Simulation summary

## Pt3Ag (P-6m2)
DFT-PBEsol results
phonon resistivity ρ_ph perpendicular to c at T = 300 K: 8.931 micro-ohm cm
phonon-limited resistivity along the c axis at 300 K: 16.69 micro-ohm cm
electron-phonon coupling constant λ: 0.412
electronic mean free path at T = 300 K: 7.017 nm

## rutile iridium oxide
DFT-PBEsol results
phonon resistivity ρ_ph perpendicular to c at T = 300 K: 6.903 micro-ohm cm
phonon-limited resistivity along the c axis at 300 K: 11.08 micro-ohm cm
electron-phonon coupling constant λ: 0.155
electronic mean free path at T = 300 K: 16.46 nm
experimental value: resistivity 28 μΩ cm (rutile, single crystal, in the basal plane, 300 K, resistivity), resistivity 49 μΩ cm (rutile, single crystal, along c, 300 K, resistivity)

## TaMo4 (I4/mmm)
DFT-PBEsol results
phonon resistivity ρ_ph perpendicular to c at T = 300 K: 4.872 micro-ohm cm
phonon-limited resistivity along the c axis at 300 K: 5.756 micro-ohm cm
electron-phonon coupling constant λ: 0.239
electronic mean free path at T = 300 K: 20.10 nm

## W3NbGeSi7 (P4mm)
DFT (r2SCAN) results
phonon resistivity ρ_ph perpendicular to c at T = 300 K: 17.42 micro-ohm cm
phonon-limited resistivity along the c axis at 300 K: 37.14 micro-ohm cm
electron-phonon coupling constant λ: 0.204
electronic mean free path at T = 300 K: 16.57 nm

## BaSr2CaZn (P4/mmm)
DFT (r2SCAN) results
phonon resistivity ρ_ph perpendicular to c at T = 300 K: 86.67 micro-ohm cm
phonon-limited resistivity along the c axis at 300 K: 77.81 micro-ohm cm
electron-phonon coupling constant λ: 0.407
electronic mean free path at T = 300 K: 3.660 nm

## TiMoAlN (P-6m2)
DFT (r2SCAN) results
phonon resistivity ρ_ph perpendicular to c at T = 300 K: 46.01 micro-ohm cm
phonon-limited resistivity along the c axis at 300 K: 168.9 micro-ohm cm
electron-phonon coupling constant λ: 0.794
electronic mean free path at T = 300 K: 2.870 nm

## SrNiCuZn (R3m)
DFT (r2SCAN) results
phonon resistivity ρ_ph perpendicular to c at T = 300 K: 8.605 micro-ohm cm
phonon-limited resistivity along the c axis at 300 K: 48.81 micro-ohm cm
electron-phonon coupling constant λ: 0.255
electronic mean free path at T = 300 K: 12.32 nm

## BaPtZn (P-6m2)
DFT (r2SCAN) results
phonon resistivity ρ_ph perpendicular to c at T = 300 K: 15.25 micro-ohm cm
phonon-limited resistivity along the c axis at 300 K: 32.46 micro-ohm cm
electron-phonon coupling constant λ: 0.231
electronic mean free path at T = 300 K: 13.76 nm

## ordered In0.5Al0.5Ag3 (P4/mmm)
DFT (r2SCAN) results
phonon resistivity ρ_ph perpendicular to c at T = 300 K: 6.281 micro-ohm cm
phonon-limited resistivity along the c axis at 300 K: 6.541 micro-ohm cm
electron-phonon coupling constant λ: 0.367
electronic mean free path at T = 300 K: 15.52 nm

## BaScPt2Zn (I-4m2)
DFT (r2SCAN) results
phonon resistivity ρ_ph perpendicular to c at T = 300 K: 36.44 micro-ohm cm
phonon-limited resistivity along the c axis at 300 K: 27.29 micro-ohm cm
electron-phonon coupling constant λ: 0.338
electronic mean free path at T = 300 K: 6.351 nm

## Mg2HfZrRh4 (P4/mmm)
DFT (r2SCAN) results
phonon resistivity ρ_ph perpendicular to c at T = 300 K: 12.27 micro-ohm cm
phonon-limited resistivity along the c axis at 300 K: 11.85 micro-ohm cm
electron-phonon coupling constant λ: 0.116
electronic mean free path at T = 300 K: 24.59 nm

## YAgSi (P63mc), on the lattice of YAgGe
DFT-PBEsol results
remark: doubtful
phonon resistivity ρ_ph perpendicular to c at T = 300 K: 29.38 micro-ohm cm
phonon-limited resistivity along the c axis at 300 K: 92.66 micro-ohm cm
electron-phonon coupling constant λ: 0.109
electronic mean free path at T = 300 K: 21.79 nm

## HfZrInN (P-3m1)
DFT (r2SCAN) results
phonon resistivity ρ_ph perpendicular to c at T = 300 K: 25.68 micro-ohm cm
phonon-limited resistivity along the c axis at 300 K: 42.62 micro-ohm cm
electron-phonon coupling constant λ: 0.440
electronic mean free path at T = 300 K: 7.111 nm

## HfPS (P4/nmm)
DFT (r2SCAN) results
phonon resistivity ρ_ph perpendicular to c at T = 300 K: 23.44 micro-ohm cm
phonon-limited resistivity along the c axis at 300 K: 208.7 micro-ohm cm
electron-phonon coupling constant λ: 0.681
electronic mean free path at T = 300 K: 4.856 nm

## PdCu (R-3m), in the unit cell of PdAg
DFT-PBEsol results
phonon resistivity ρ_ph perpendicular to c at T = 300 K: 5.354 micro-ohm cm
phonon-limited resistivity along the c axis at 300 K: 5.160 micro-ohm cm
electron-phonon coupling constant λ: 0.183
electronic mean free path at T = 300 K: 18.46 nm
experimental value: unstrained PdCu (Pm-3m): resistivity 5.48 μΩ cm (polycrystal, 295 K, resistometry)

## PdMg5 (P-62m)
DFT (r2SCAN) results
phonon resistivity ρ_ph perpendicular to c at T = 300 K: 6.769 micro-ohm cm
phonon-limited resistivity along the c axis at 300 K: 6.117 micro-ohm cm
electron-phonon coupling constant λ: 0.266
electronic mean free path at T = 300 K: 17.35 nm

## TiIrPt2 (P4/mmm)
DFT (r2SCAN) results
phonon resistivity ρ_ph perpendicular to c at T = 300 K: 22.17 micro-ohm cm
phonon-limited resistivity along the c axis at 300 K: 16.44 micro-ohm cm
electron-phonon coupling constant λ: 0.363
electronic mean free path at T = 300 K: 6.998 nm

## WNbMoAl (P4mm), on the lattice of TiNbMoAl
DFT-PBEsol results
phonon resistivity ρ_ph perpendicular to c at T = 300 K: 69.90 micro-ohm cm
phonon-limited resistivity along the c axis at 300 K: 84.57 micro-ohm cm
electron-phonon coupling constant λ: 1.063
electronic mean free path at T = 300 K: 1.539 nm

## nickel monoaluminide (P3m1)
DFT (r2SCAN) results
phonon resistivity ρ_ph perpendicular to c at T = 300 K: 15.04 micro-ohm cm
phonon-limited resistivity along the c axis at 300 K: 17.61 micro-ohm cm
electron-phonon coupling constant λ: 0.247
electronic mean free path at T = 300 K: 8.968 nm
experimental value: NiAl (CsCl structure, Pm-3m): resistivity 9.8 μΩ cm (298 K); NiAl (Pm-3m): resistivity 9.3 μΩ cm (300 K)

## TaPtSi (P63mc)
DFT-PBEsol results
remark: doubtful
phonon resistivity ρ_ph perpendicular to c at T = 300 K: 97.92 micro-ohm cm
phonon-limited resistivity along the c axis at 300 K: 109.8 micro-ohm cm
electron-phonon coupling constant λ: 1.210
electronic mean free path at T = 300 K: 1.463 nm
experimental value: TaPtSi (Pnma): electron–phonon coupling constant 0.57 (polycrystal, by McMillan's formula, inverted McMillan formula from Tc and the Debye temperature)

## LaPdCuGa (R3m)
DFT (r2SCAN) results
phonon resistivity ρ_ph perpendicular to c at T = 300 K: 26.25 micro-ohm cm
phonon-limited resistivity along the c axis at 300 K: 121.4 micro-ohm cm
electron-phonon coupling constant λ: 0.713
electronic mean free path at T = 300 K: 4.067 nm

## AlB2-type hafnium diboride
DFT-PBEsol results
phonon resistivity ρ_ph perpendicular to c at T = 300 K: 4.431 micro-ohm cm
phonon-limited resistivity along the c axis at 300 K: 5.505 micro-ohm cm
electron-phonon coupling constant λ: 0.122
electronic mean free path at T = 300 K: 48.56 nm
experimental value: resistivity 10 μΩ cm, resistivity 11 μΩ cm

## Sc2HfPd (P4/mmm), in the unit cell of Sc2HfCu
DFT-PBEsol results
phonon resistivity ρ_ph perpendicular to c at T = 300 K: 33.49 micro-ohm cm
phonon-limited resistivity along the c axis at 300 K: 50.39 micro-ohm cm
electron-phonon coupling constant λ: 0.678
electronic mean free path at T = 300 K: 3.200 nm

## MgHf4InN2 (P-6m2), in the unit cell of MgTi4InN2
DFT (r2SCAN) results
phonon resistivity ρ_ph perpendicular to c at T = 300 K: 31.95 micro-ohm cm
phonon-limited resistivity along the c axis at 300 K: 52.73 micro-ohm cm
electron-phonon coupling constant λ: 0.443
electronic mean free path at T = 300 K: 6.785 nm